Computed values

Compound & Space group & Case & Theory & Theoretical least direct gap [eV] & expt. \\
\hline
chalcopyrite AgInS2 & I-42d & r²SCAN-relaxed geometry & HSE06 & 1.47 & band gap = 1.9 eV (chalcopyrite, 298 K, low-temperature form) \\
cubic CsSnCl3 & - & cell and ions relaxed in r2SCAN+rVV10 & QSGW & 2.50 & optical gap = 2.83 eV (at room temperature, by diffuse reflectance, on a powder) \\